## C1 Si1 (P-6m2), free-standing 2D crystal, 3L
rev-vdW-DF2 results
calculated bandgap: 2.0 eV
measured: bulk C1 Si1 (4H, P63mc): band gap 3.26 eV (300 K)

## Hf1 Pt1 S4 (P2/m), free-standing 2D crystal, 3L
HSE results
remark: doubtful: the cells may differ in a second way, such as a distortion that only some of them made, so their differences needn't come from the stated change
ionization energy: 6.5 eV

## Au1 Br1, S_Br in a sheet, 1-in-18 replacement
GGA-PBEsol results
remark: doubtful
net spin magnetization integrated over the cell: 0.420 μB
largest on-site spin moment: 0.118 μB

## C2 F1 Ti3 (P-4m2)
GGA-PBEsol results
C33: 236.2 GPa
C44: 65.73 GPa

## CuAu-ordered InGaSb2 (P-4m2)
PET-MAD-S 1.6+D3(BJ) (machine-learned potential) results
VRH shear modulus G: 23.78 GPa
Young's modulus E in the Hill approximation: 60.89 GPa
C11: 81.70 GPa
C12: 20.22 GPa
C13: 36.00 GPa
C33: 67.85 GPa

## hexagonal Y₂O₃ (P-3m1), (0001) surface, 5.8 Å thick film
LDA (VWN) results
calculated bandgap: 3.8 eV
measured: bulk Y2O3 (Ia-3): band gap 5.6 eV (approximate value)

## B2 TaW, (110) surface, 11.5 Å thick film
GGA-PBE results
WF: 4.8 eV

## Ge1 Ni2 Pd3 Si2 V1 (Pm)
GGA-PBEsol results
total magnetic moment per atom: 0.2 Bohr magnetons per atom

## ordered MoSe₀.₅Te₁.₅ (Pm), free-standing 2D crystal, 1-layer
DFT-LDA results
electronic density of states near the Fermi level (within about 0.2 eV): 0.330 states/eV per atom

## fcc Ca (Fm-3m)
GGA-PBE results
electronic density of states near the Fermi level (within about 0.4 eV): 1.176 states/eV per atom
Drude ħω_p (rms average over x, y and z): 4.234 eV
direction-averaged ρλ: 12.12 10⁻¹⁶ Ω m²

## O2 Si1 (P1), B_Si (site 1 of 4), 1-in-8 replacement
MACE-MPA-0 (machine-learned potential) results
substitutional energy: 3.6 eV

## Ga1 P1
DFT-LDA results
polycrystalline longitudinal sound velocity: 6.242 km s⁻¹
aggregate shear-wave velocity VS: 3.647 km s⁻¹
Debye temperature (elastic): 445.7 K
measured: longitudinal speed of sound 6.33 km/s, transverse speed of sound 3.75 km/s, Debye temperature 436 K (calorimetric, low-temperature limit)

## As1 Ga1 In2 P2 (Cm)
revPBE results
cell volume per atom: 26 Å³/atom

## C2 Ge2 Si3 Sn1 (P3m1), Ga_Sn, 1-in-4 replacement
PBE+D3 results
electronic density of states near the Fermi level (within about 0.4 eV): 0.115 states/eV per atom

## beta-Mn₂V₂O₇ (C2/m), (110) surface, 15.3 Å thick film
PBE+U results
largest on-site spin moment: 4.627 μB

## Föppl-structure LiO, F_O, 1-in-16 replacement
GGA-PBEsol results
calculated largest eigenvalue gap in the neighborhood of the Fermi level: 2.039 eV
calculated HOMO-LUMO energy gap ΔEHL: 0.000 eV
measured: undoped LiO (P63/mmc): optical gap 3.0 eV (powder, 295 K, UV/Vis diffuse reflectance)